First-principles data

In4AlP3As2 (I-4m2) (constrained to the In4AlP3Sb2 lattice) was studied in MACE-MPA-0 (machine-learned potential), where its bulk modulus equals 43 GPa.

beta-beryllium nitride ((0001)-plane biaxial strain: +1.5%) was studied in DD-r2SCANH, where its calculated smallest direct gap equals 6.911 eV. In the lab, Be3N2 (Ia-3) shows a band gap of 3.8 eV (film, ellipsometry).

VFe2Sn3 (Cmmm) was studied in r2SCAN meta-GGA, where its volume equals 19.2 Å³/atom.

Within DFT-LDA, Co2IrNi (P4/mmm) is found to have a density of states within about 0.2 eV of the Fermi level of 1.409 states/eV per atom, a mean Fermi velocity of 2.812 10⁵ m/s, a spin polarisation near the Fermi level of -5.16 % and a largest spin moment on one atom of 1.359 μB.

BeHgZnCdS4 (Cm) was studied in r2SCAN meta-GGA, where its volume equals 20.9 Å³/atom.

Y2TiPd6 (P6/mmm) was studied in MACE-MPA-0 (machine-learned potential), where its lowest optical phonon at the zone centre (negative if imaginary) equals -58.25 cm⁻¹.

Within DFT (PBEsol), Ta7Mo (R-3m) is found to have a volume of 17.3 Å³/atom.

Within DFT (PBEsol), RbCsSc2S4 (P-6m2) is found to have a mean electron mass of 0.57 m_e.

Within DFT (PBEsol), Sc3Ni4Zn2 (C2/m) is found to have a density of states within about 0.2 eV of the Fermi level of 0.571 states/eV per atom, a shear modulus (Hill average) of 41.56 GPa, a Young's modulus (Hill average) of 111.8 GPa, a Poisson's ratio (Hill average) of 0.344, a longitudinal speed of sound in a polycrystal of 5.217 km/s and a transverse speed of sound in a polycrystal of 2.541 km/s.

Within HSE06 hybrid DFT, LiCaLuF6 (P3) (ε_[1-100] = -0.8%, uniaxial) is found to have a calculated smallest direct gap of 10.29 eV.

Mg6MnAs2 (P-62c) was studied in HSE06 hybrid DFT (remark: not the ground state), where its net moment equals 0.42 μB/atom.

AgPbSeF (P4/nmm) was studied in r2SCAN meta-GGA, where its calculated band gap equals 1.52 eV.